Lattice constant a: theory against experiment

Cr2Se3 (R-3)
- calculated, DFT-LDA: 6.045 Å
- calculated, DFT (PBEsol): 6.136 Å
- experiment: 6.25 Å (diffraction)

Sr2CuGaO3S (P4/nmm)
- calculated, HSE06 hybrid DFT: 3.867 Å
- calculated, r2SCAN meta-GGA: 3.858 Å
- experiment: 3.864 Å (powder XRD)

BaMo6S8 (R-3)
- calculated, DFT (PBEsol): 9.156 Å
- calculated, r2SCAN meta-GGA: 9.368 Å
- experiment: 9.277 Å (177 K, diffraction)
- experiment: 9.31 Å (rhombohedral, hexagonal axes)
- experiment: 9.297 Å (Chevrel phase, rhombohedral, 295 K, neutron powder diffraction)

CaNiGeH (P4/nmm)
- calculated, r2SCAN meta-GGA: 3.96 Å
- calculated, DFT (PBEsol): 3.948 Å
- experiment: 3.999 Å (powder diffraction)
- experiment: 4.004 Å (diffraction)